ordered Sn<sub>0.5</sub>Ge<sub>0.5</sub>S (space group P4/mmm, tetragonal) by PBEsol -> density 4.966 g cm⁻³, ⟨d<sub>NN</sub>⟩ 2.774 Å, a 3.924 Å, unit-cell edge length c 5.548 Å, average S-site bond length (6 nearest neighbors) 2.774 Å
B2 ErZn (space group Pm-3m, cubic), -2% uniaxial strain along [110] by PBEsol -> DOS within ~0.2 eV of E<sub>F</sub> 2.329 states/eV per atom, ⟨v<sub>F</sub>⟩ 1.232 10⁵ m/s, spin polarisation near the Fermi level -74.97 %, maximum spin magnetic moment on a single atom 2.439 μ_B, strain energy E<sub>s</sub> 2.538 meV per atom, tension-positive uniaxial stress -1.897 GPa
2H-CuGaO<sub>2</sub> (space group P6<sub>3</sub>/mmc, hexagonal) by PET-MAD-S 1.6 (machine-learned potential) (remark: without LO-TO splitting) -> highest-frequency Γ mode without LO–TO splitting 757 cm^-1; vs expt.: CuGaO2 (rhombohedral delafossite, R-3m): highest zone-centre phonon = 729 cm⁻¹ (Raman spectroscopy)
V2TaNbO8 (space group Imm2), no spin by PBE -> theoretical E<sub>gap</sub> 0.00 eV
ordered In<sub>0.75</sub>Al<sub>0.25</sub>N (space group Pm, monoclinic) by GFN1-xTB (tight binding) -> V/N 16.0 Å³/atom
HfSi<sub>3</sub>C<sub>4</sub> (space group P3m1, trigonal), at 15 GPa by PBEsol -> theoretical E<sub>gap</sub> 0.89 eV
Sr3Hf2SnO9 (space group P4/mmm) by r2SCAN -> density 7.124 g cm⁻³, ⟨d<sub>NN</sub>⟩ 2.210 Å, a 4.099 Å, unit-cell edge length c 12.24 Å, average Sn-site bond length (6 nearest neighbors) 2.041 Å
ordered InGa<sub>0.5</sub>Al<sub>0.5</sub>S<sub>3</sub> (space group P-6m2, hexagonal) by PBE -> lowest Γ-point phonon frequency excluding acoustic modes (imaginary reported as negative) -103.5 cm^-1